DFT results

Q: What does HSE06 give for ZnCu4Hf in F-43m?
A: The E_f is -0.13 eV per atom.

Q: What does r2SCAN give for In3GaAs3P in Pmm2?
A: The maximum zone-centre phonon frequency ω_max of the modelled cell is 319.9 1/cm and the mixing energy relative to In3GaP4 and In3GaAs4 in the Pmm2 structure is 7.435 meV atom⁻¹.

Q: What does PET-OMat-S (machine-learned potential) give for Li2SiSSe2 in Imm2 (remark: without LO-TO splitting)?
A: The maximum zone-center phonon frequency (no LO-TO splitting) is 473 1/cm.

Q: What does GAM give for NbKCl6 in R-3 (at a pressure of 8 GPa)?
A: The static ε_r is 10.3.

Task: estimate the PET-OMAD-S (machine-learned potential) result for CuPdBa2Sb2 in P-6m2.
Answer: elastic stiffness constant C44 23.28 GPa, isotropic Poisson ratio (VRH) 0.307, speed of sound (longitudinal, polycrystalline) 3.466 km/s, S-wave velocity of the polycrystalline material 1.830 km/s and Debye temperature from elastic constants 198.8 K

Task: estimate the SG4 result for Sr2CdAs2 in Cmc21.
Answer: E_f -0.91 eV per atom

Task: estimate the N12 result for NbTaAg2Cs4Se8 in F222.
Answer: E_f -0.90 eV per atom

Q: What does r2SCAN give for TaScP2 in P4/mmm?
A: The D_calc is 7.047 g/cm³, the average nearest-neighbor distance ⟨d_NN⟩ is 2.556 Å, the a-axis lattice constant is 3.643 Å, the c is 5.111 Å and the Ta-site bond length averaged over the 6 nearest neighbours is 2.569 Å.

Q: What does PET-OMAD-S (machine-learned potential) give for Tl4As3Bi in Amm2?
A: The E_f is 0.20 eV per atom.

Task: estimate the optB86b-vdW result for InYSTe in R3m.
Answer: volume 29.5 Å^3/atom

Task: estimate the r2SCAN result for LaCa2Ba in P4/mmm.
Answer: Debye temperature from elastic constants 161.6 K

Q: What does PET-OMat-S+D3(BJ) (machine-learned potential) give for AlGaIn3Sb5 in Cm?
A: The lowest zone-centre optic mode frequency (negative when imaginary) is 31.10 1/cm.

Q: What does PET-OMat-S (machine-learned potential) give for MgSe2 in I4/mcm?
A: The volume is 21.4 Å^3/atom.

Q: What does r2SCAN+rVV10 give for In2GaSbTe6 in Pm (remark: doubtful: two programs disagree under rVV10)?
A: The c is 10.42 Å.

Q: What does r2SCAN give for CaMg2PAs in P3m1?
A: The CBM effective mass is 0.40 m0.

Task: estimate the PBEsol result for Pt5La in P6/mmm.
Answer: volume 18.2 Å^3/atom
Experimentally, it has a volume of 18.42 Å³/atom (diffraction).